First-principles data

Q: What does r²SCAN+U+rVV10 give for VSc3O6 (space group No. 148)?
A: The D_calc is 4.10 g cm⁻³ and the E_compound − E_competing phases is 4 meV atom⁻¹.

Q: What does DFT (r2SCAN) give for marshite (CuI)?
A: The incompressibility is 44 GPa.
Experimentally, CuI (F-43m) has a bulk modulus of 36.6 GPa (powder, high-pressure neutron diffraction).

Task: estimate the r²SCAN+rVV10 with independent particles and HSE06's gap result for Ag3AsS4 (space group No. 31) (gap: HSE06, wavelength: 589, thickness: 500).
Answer: polarization anisotropy of the absorption onset 0.34 eV, α(589 nm) 3.24 per μm, maximum theoretical power conversion efficiency (PCE) of a solar absorber layer 500 nm thick 24.1 % and IPA optical dielectric constant 7.15

Q: What does DFT (r2SCAN) give for the (101) surface of TiV5 (space group P-1)?
A: The E_vac − EF is 3.7 eV.

Task: estimate the DFT (r2SCAN) result for Ni2ZnO4 (space group No. 88).
Answer: highest magnetic moment on any atom 0.86 μ_B, μ0M 0.34 T and energy advantage of parallel spin alignment over the best alternative arrangement 5 meV per magnetic atom

Q: What does the RPA on the volume (on r²SCAN's orbitals) give for pseudobrookite-type Ti2MgO5?
A: The RPA atomic volume is 11.37 Å^3/atom.
Measurements on it find a volume of 11.37 Å³/atom (diffraction).

Task: estimate the hybrid DFT (HSE06) result for ZrBa6O8 (space group No. 225).
Answer: calculated energy band gap 4.0 eV

Task: estimate the hybrid DFT (HSE06) result for Mn2Ti3O8 (space group Pmna).
Answer: enthalpy of formation -2.8 eV atom⁻¹